Calculated properties

r2SCAN predicts that purple plague (AuAl2) (Fm-3m) has an intrinsic resistivity at 300 K of 6.0 μΩ-cm. In experiments on it, the resistivity is 8 μΩ cm (295 K, quoted from Jan et al.).
PBEsol predicts that fcc K (remark: doubtful) has an atomic volume of 71.0 Å^3/atom. In the lab, K (Im-3m) shows a volume of 71.77 Å³/atom (66 K, diffraction).
PBEsol predicts that calcite LuBO3 (R-3c) (remark: without LO-TO splitting) has a highest optical phonon frequency at Γ of 1230 cm^-1.
PET-MAD-S 1.6 (machine-learned potential) predicts that B3 BeTe has a κl,avg (300 K) of 73.18 W/m-K and an orientation-averaged phonon thermal conductivity at 300 K for isotopically pure material of 120.8 W/m-K.
PW91 predicts that TiCoCu2 (P4mm, tetragonal) (remark: doubtful: it includes the strain energy of another functional's geometry) has a formation energy from the elements of -0.09 eV per atom.
r2SCAN gives C15 CaIr2 (Fd-3m) an atomic volume of 17.8 Å^3/atom.
PBEsol predicts that ordered In0.75Al0.25Sb (P-4m2, tetragonal) has a GH of 21.90 GPa, an aggregate Young's modulus Y (VRH) of 56.46 GPa, an elastic stiffness coefficient c11 of 78.03 GPa, an elastic stiffness coefficient c12 of 22.35 GPa, an elastic stiffness coefficient c13 of 34.46 GPa and an elastic stiffness coefficient c33 of 62.85 GPa.
PBEsol predicts that GeSnSSe (R3m, rhombohedral) (remark: without LO-TO splitting) has a highest optical phonon frequency at Γ of 205 cm^-1.
rev-vdW-DF2 gives ordered In0.75Al0.25N (R-3m, rhombohedral) (remark: doubtful) a hole effective mass (harmonic mean over directions) of 0.673 m₀.
r2SCAN gives antifluorite Li2S a theoretical Eg (direct) of 4.871 eV.
PBEsol on HSE06 bands+SOC gives GaBPSb (P3m1, trigonal) a directionally averaged electron mobility at 300 K of 169.6 cm2/V·s, a μe,ab (300 K) of 176.7 cm2/V·s, a μn (∥ c, T = 300 K) of 155.4 cm2/V·s, an average in-plane electron mobility at 300 K (strain plane) of 176.7 cm2/V·s, a 300 K electron mobility, perpendicular to the plane of strain of 155.4 cm2/V·s and a hole mobility at 300 K averaged over x, y and z of 1832 cm2/V·s.
PBEsol gives Be5Pt (F-43m) a Poisson's ratio (Hill) of 0.134, a speed of sound (longitudinal, polycrystalline) of 7.256 km/s, a polycrystalline transverse sound velocity of 4.718 km/s and a ΘD (elastic) of 748.0 K.
r2SCAN gives smithsonite (ZnCO3) (R-3c) an atomic volume of 9.4 Å^3/atom. Measurements on it find a volume of 9.39 Å³/atom (diffraction).
PBEsol predicts that Nb4Fe4Sb3As (P-43m, cubic) has a crystal density of 8.681 g/cc, an average nearest-neighbour interatomic distance of 2.510 Å, a cell length a of 5.829 Å, an average distance from Sb to its 4 nearest neighbors of 2.539 Å and an average distance from As to its 4 nearest neighbors of 2.480 Å.
GW (G₀W₀@PBE) predicts that wurtzite BeO has a theoretical bandgap of 10.48 eV. When it is measured, the band gap is 10.4 eV.
r2SCAN predicts that SnSi5 (I-4m2, tetragonal) (under biaxial strain of -3% in the (001) plane) has an energy relative to the unstrained structure of 20.82 meV/atom and a mean biaxial stress (tension positive) of -5.190 GPa.
PBEsol predicts that ordered Mg0.5Zn0.5O (P-6m2, hexagonal) (ε_[1-100] = -2%, uniaxial) has a cell length a of 3.431 Å, a c of 4.294 Å, a crystal density of 4.542 g/cc, an average nearest-neighbour interatomic distance of 1.997 Å, a minimum distance from Zn to its nearest neighbors of 1.998 Å and a distance from Zn to its farthest first-shell neighbor of 2.147 Å.
PBEsol predicts that Ca4Se3O (Pm-3m) (remark: doubtful: the cell and its end members may not have kept one structure) has a mixing energy relative to CaO and CaSe in the Fm-3m structure of 258.6 meV/atom.
PET-OMAD-S (machine-learned potential) predicts that tetragonal TiH2 has an incompressibility of 139 GPa. Experimentally, TiH2 (I4/mmm) has a bulk modulus of 142 GPa (powder, synchrotron X-ray diffraction to 90 GPa).
LDA predicts that L12 ZrAl3 has a lowest q = 0 optical phonon frequency ν_opt (minus sign if imaginary) of 216.0 cm^-1.
PBE gives alpha-LiAlO2 (R-3m) (-0.8% biaxial strain in the (11-20) plane) a conduction-band effective mass of 0.53 m₀.
PBE predicts that gamma-TiAl (P4/mmm) has an atomic volume of 16.2 Å^3/atom.
PBEsol predicts that NaTaN2 (R-3m, rhombohedral) (under biaxial strain of -0.8% in the (11-20) plane) (remark: doubtful) has a hole effective mass (harmonic mean over directions) of 0.347 m₀.
PBEsol gives NiSi2 (Fm-3m, cubic) (under 4 GPa) (remark: without LO-TO splitting) a highest optical phonon frequency at Γ of 346 cm^-1.